Compound & Symmetry & Case & Method & Volume [Å3/atom] & observed \\
\hline
AlB4As5 & R3m & - & GFN1-xTB (tight binding) & 14.6 & - \\
WRe3B8 & Imm2 & - & PET-OMAD-S (machine-learned potential) & 9.1 & - \\
t-Se & - & uniaxially strained by +2% along [0001] & optB88-vdW & 26.1 & unstrained Se (P3221): volume = 27.10 Å³/atom (diffraction) \\
InGaAsSb & Pmm2 & - & DFT-r2SCAN & 28.7 & - \\